Calculated properties

- monoclinic FePS3 (iron phosphorus trisulfide) (C2/m): rVV10 maximum local spin moment 3.299 Bohr magnetons [measured: ordered moment = 4.52 μB (monoclinic layered, single crystal, for Fe, 2 K, single-crystal neutron diffraction)]
- NiWO4 (Cmmm), spins alternating (110) planes: optB88-vdW maximum local spin moment 1.284 Bohr magnetons, energy with respect to the ferromagnetically initialized state -42.38 meV per Ni atom [measured: NiWO4 (P2/c): ordered moment = 2.25 μB (for Ni, by neutron diffraction, on a single crystal)]
- rhombohedral MnMgSSe (R3m): HSE06 (remark: not the ground state) maximum local spin moment 4.442 Bohr magnetons
- trigonal FeLi2P2S6 (P312): PBE maximum local spin moment 3.232 Bohr magnetons